Simulation summary

We ran GGA-PBE on ordered Cd$_{0.5}$Zn$_{0.5}$S (space group P3m1, no. 156) (remark: without LO-TO splitting) and found that its highest Γ-point phonon frequency is 320 cm^-1.

When InAlPAs (space group P3m1, no. 156) is calculated with PET-MAD-S 1.6 (machine-learned potential) (remark: without LO-TO splitting), the highest Γ-point phonon frequency is 370 cm^-1.

We ran SevenNet-0 (machine-learned potential) on Sr$_{2}$PbZrO$_{6}$ (space group Fm$\bar{3}$m, no. 225) (at 2.5 GPa) (remark: without LO-TO splitting) and found that its highest Γ-point phonon frequency is 810 cm^-1.

Measurements on unstrained Sb2Te3 (rhombohedral layered tetradymite type, R-3m) find a highest zone-centre phonon of 165.3 cm⁻¹ (single crystal, 300 K, Raman spectroscopy). When Sb$_{2}$Te$_{3}$ (space group R$\bar{3}$m, no. 166) (-1% biaxial strain in the (0001) plane) is calculated with PBE+D3(BJ) (remark: without LO-TO splitting), the highest Γ-point phonon frequency is 172 cm^-1.

When vacancy-ordered double perovskite Cs$_{2}$TeI$_{6}$ (+1% uniaxial strain along [111]) is calculated with GGA-PBEsol (remark: without LO-TO splitting), the highest Γ-point phonon frequency is 162 cm^-1.

Measurements on NbC (Fm-3m) find a zone-centre TO phonon of 17 THz (zone-centre optical mode, TO and LO not distinguished). We ran optB88-vdW on cubic NbC (remark: without LO-TO splitting) and found that its highest Γ-point phonon frequency is 510 cm^-1.

When HfSnO$_{4}$ (space group Cmmm, no. 65) (+2% uniaxial strain along [100]) is calculated with GGA-PBE (remark: without LO-TO splitting), the highest Γ-point phonon frequency is 723 cm^-1.

We ran PET-OMAD-S (machine-learned potential) on Ba$_{2}$InPO$_{6}$ (space group P4/mmm, no. 123) (remark: without LO-TO splitting) and found that its highest Γ-point phonon frequency is 1033 cm^-1.

When InCl (space group Cmcm, no. 63) (+2.4% uniaxial strain along [010]) is calculated with GGA-PBEsol (remark: without LO-TO splitting), the highest Γ-point phonon frequency is 126 cm^-1.

We ran GGA-PBEsol on Pd$_{2}$AuBi (space group Fm$\bar{3}$m, no. 225) (remark: without LO-TO splitting) and found that its highest Γ-point phonon frequency is 135 cm^-1.

When LiBaF3 (space group Pm-3m) is calculated with LDA (remark: without LO-TO splitting), the highest Γ-point phonon frequency is 405 cm^-1.

As measured, unstrained InP (zinc blende (B3), F-43m) has a highest zone-centre phonon of 306.9 cm⁻¹ (confocal micro-Raman). We ran SevenNet-0 (machine-learned potential) on zincblende InP (-4.5% biaxial strain in the (001) plane) (remark: without LO-TO splitting) and found that its highest Γ-point phonon frequency is 278 cm^-1.

As measured, unstrained SnO2 (rutile, P42/mnm) has a highest zone-centre phonon of 776 cm⁻¹ (single crystal, B2g, Raman). We ran PBE+D3(BJ) on SnO2 (space group P63mc) (+1.5% biaxial strain in the (0001) plane) (remark: without LO-TO splitting) and found that its highest Γ-point phonon frequency is 520 cm^-1.

When alpha′-CoFe (-2% biaxial strain in the (001) plane) is calculated with SevenNet-l3i5 (machine-learned potential) (remark: without LO-TO splitting), the highest Γ-point phonon frequency is 186 cm^-1.

We ran GGA-PBEsol on NaLiIn2Se4 (space group C2221) (remark: without LO-TO splitting) and found that its highest Γ-point phonon frequency is 316 cm^-1.

When hcp Y (space group P63/mmc) (-1.5% uniaxial strain along [11-20]) is calculated with LDA (remark: without LO-TO splitting), the highest Γ-point phonon frequency is 149 cm^-1.